DFT results

## CsMnAuF6 in Imma
PBE+U results
highest spin moment of any atom: 3.630 Bohr magnetons

## monoclinic Ba3MnSb2O9 in C2/c
PBE+U results
highest spin moment of any atom: 4.590 Bohr magnetons
experimental value: ordered moment 4.08 μB (for Mn, 2.3 K, powder neutron diffraction)

## tetragonal Fe4PbGe6 in I-42m
PBE results
highest spin moment of any atom: 0.560 Bohr magnetons

## triclinic CuWO4 in P-1
TPSS results
highest spin moment of any atom: 0.639 Bohr magnetons
experimental value: ordered moment 0.67 μB (triclinic cuproscheelite, for Cu)

## triclinic CaCoV3O10 in P-1
PBE+U results
highest spin moment of any atom: 2.970 Bohr magnetons

## monoclinic K2Mn2O3 in P2_1/c
PBE results
highest spin moment of any atom: 4.341 Bohr magnetons

## orthorhombic CuHgMnO4 in Cmcm
r²SCAN results
highest spin moment of any atom: 2.960 Bohr magnetons

## cubic perovskite KMnF3 in Pm-3m, +2% biaxial strain in the (001) plane, other dimensions held
PBEsol results
highest spin moment of any atom: 4.382 Bohr magnetons
E_strained − E_unstrained: 4.644 meV per atom
average in-plane stress (σ_xx + σ_yy)/2 (tensile > 0): 2.949 GPa
experimental value: unstrained KMnF3 (perovskite, Pm-3m): ordered moment 5.1 μB (for Mn, neutron diffraction)

## hexagonal RbYMn2O6 in P-6m2
PBE results
highest spin moment of any atom: 2.680 Bohr magnetons

## HgZnCrO4 in P4322
PBE+U results
highest spin moment of any atom: 2.250 Bohr magnetons

## orthorhombic ScNiSn in Pnma
PBE results
highest spin moment of any atom: 0.000 Bohr magnetons

## monoclinic Hf2TiCrN4 in P2/m
HSEsol results
highest spin moment of any atom: 2.272 Bohr magnetons

## monoclinic Na4RuIrO6 in C2, at 2 GPa
vdW-DF-cx results
highest spin moment of any atom: 1.434 Bohr magnetons

## rhombohedral ZrV2Cu9 in R-3m
PBE results
highest spin moment of any atom: 2.190 Bohr magnetons

## tetragonal CrBr2 in P4_2/mnm
LDA results
highest spin moment of any atom: 3.510 Bohr magnetons

## orthorhombic MnNiF4 in Cmmm, +1% biaxial strain in the (001) plane
PBEsol results
highest spin moment of any atom: 4.428 Bohr magnetons
E_strained − E_unstrained: 0.707 meV per atom
average in-plane stress (σ_xx + σ_yy)/2 (tensile > 0): 1.413 GPa

## rhombohedral ScCrFeCoO6 in R3, +0.75% shear strain between [1-100] and [0001]
PBEsol results
highest spin moment of any atom: 3.634 Bohr magnetons
E_strained − E_unstrained: 0.188 meV per atom
shearing stress (τ): 0.775 GPa

## O3-KCrS2
B3LYP results
highest spin moment of any atom: 2.902 Bohr magnetons
experimental value: ordered moment 3.04 μB (for Cr, by neutron scattering)

## orthorhombic Cs2MnS2 in Ibam
revPBE results
highest spin moment of any atom: 4.411 Bohr magnetons

## ilmenite-type MnGeO3 in R-3, +2.4% biaxial strain in the (0001) plane
PBEsol results
highest spin moment of any atom: 4.398 Bohr magnetons
average in-plane stress (σ_xx + σ_yy)/2 (tensile > 0): 8.290 GPa
experimental value: unstrained MnGeO3 (R-3): ordered moment 4.6 μB (for Mn, 4.2 K, time-of-flight neutron powder diffraction)

## D023 MnPd3 in I4/mmm, spins alternating (001) planes
PBE results
highest spin moment of any atom: 3.920 Bohr magnetons
ΔE vs. FM start: -64.10 meV per Mn atom
experimental value: MnPd3 (I4/mmm): ordered moment 4 μB (for Mn, give or take 0.2, by neutron diffraction, on a polycrystal)

## trigonal BaZn2V2O8 in P-3m1
PBE+U results
highest spin moment of any atom: 0.000 Bohr magnetons

## monoclinic Sc2BiCoO6 in Cc
PBE+U results
highest spin moment of any atom: 2.980 Bohr magnetons

## AgVF5 in Pnma
PBE+U results
highest spin moment of any atom: 0.990 Bohr magnetons